Simulation summary

[PET-OMat-S (machine-learned potential)] orthorhombic SrPdInGa₃ (No. 63): mean atomic volume = 22 Å³/atom
[GGA-PBEsol] orthorhombic Sr₄MgLa (No. 38): mean atomic volume = 42 Å³/atom
[r²SCAN+SOC] tetragonal ZrCd (No. 129): mean atomic volume = 22 Å³/atom
[MACE-MPA-0 (machine-learned potential)] In5As3PSb (P1): mean atomic volume = 30 Å³/atom
[r²SCAN] orthorhombic Ta₄Nb₂Mo (No. 65): mean atomic volume = 18 Å³/atom
[rVV10] monoclinic NbMoSe₄ (No. 12): mean atomic volume = 22 Å³/atom
[MS-B86bl] tetragonal Sr₂HfZrO₆ (No. 87): mean atomic volume = 14 Å³/atom
[r²SCAN] tetragonal Ba₃CaMg₂ (No. 123): mean atomic volume = 46 Å³/atom
[GGA-PBEsol] tetragonal K₂MnI₅Cl (No. 107): mean atomic volume = 35 Å³/atom
[PET-MAD-S 1.6 (machine-learned potential)] tetragonal WMo₆ (No. 139): mean atomic volume = 16 Å³/atom
[PET-OMat-S (machine-learned potential)] orthorhombic RePt₃Fe₄ (No. 42) (remark: not the ground state): mean atomic volume = 13 Å³/atom
[Stillinger-Weber (force field)] orthorhombic Cd₄SSe₃ (No. 38): mean atomic volume = 27 Å³/atom
[GGA-PBEsol] trigonal Sn₂Ge₃C (No. 156): mean atomic volume = 22 Å³/atom
[r²SCAN] La3CrO (Pm-3m): mean atomic volume = 26 Å³/atom
[MEAM (force field)] trigonal Pd₂Cu₇ (No. 162): mean atomic volume = 12 Å³/atom
[r²SCAN] monoclinic CsCo₃O₆ (No. 12): mean atomic volume = 14 Å³/atom
[GGA-PBEsol] Al4Zr2TiO12 (R-3): mean atomic volume = 10 Å³/atom
[r²SCAN+rVV10] Co6Mg3AlSi2 (Immm): mean atomic volume = 11 Å³/atom
[rVV10] monoclinic NbOBr₂ (niobium oxide dibromide) (No. 5): mean atomic volume = 23 Å³/atom
[N12] tetragonal Nb₂Ga (No. 139): mean atomic volume = 17 Å³/atom
[r²SCAN+SOC] rhombohedral Mg₂Sc₂Ag₃ (No. 166): mean atomic volume = 21 Å³/atom
[SevenNet-0+D3(BJ) (machine-learned potential)] thortveitite-type magnesium diphosphate: mean atomic volume = 11 Å³/atom; vs experimental value: volume = 10.69 Å³/atom (diffraction)
[r²SCAN] orthorhombic BaCaHgBi₂ (No. 36): mean atomic volume = 35 Å³/atom
[SevenNet-0 (machine-learned potential)] hexagonal Y₃IrAu₂In₃ (No. 189): mean atomic volume = 23 Å³/atom
[r²SCAN] monoclinic SrZn₂AlSi (No. 5): mean atomic volume = 20 Å³/atom
[GGA-PBEsol] VCr4Al (P4/mmm): mean atomic volume = 12 Å³/atom
[MACE-MPA-0 (machine-learned potential)] MoW5Ir4Ni2 (Cm): mean atomic volume = 14 Å³/atom
[GGA-PBEsol] orthorhombic MgHfTiO₅ (No. 36): mean atomic volume = 12 Å³/atom
[MACE-MPA-0 (machine-learned potential)] orthorhombic Mg₃ZnGa₄ (No. 71): mean atomic volume = 19 Å³/atom
[MACE-MPA-0 (machine-learned potential)] triclinic Ir₂AlInO₈ (No. 2): mean atomic volume = 11 Å³/atom
[MACE-MPA-0 (machine-learned potential)] tetragonal CaZn₂Al₂ (No. 139): mean atomic volume = 19 Å³/atom
[GGA-PBEsol] trigonal SrMgAl₃Si (No. 156): mean atomic volume = 21 Å³/atom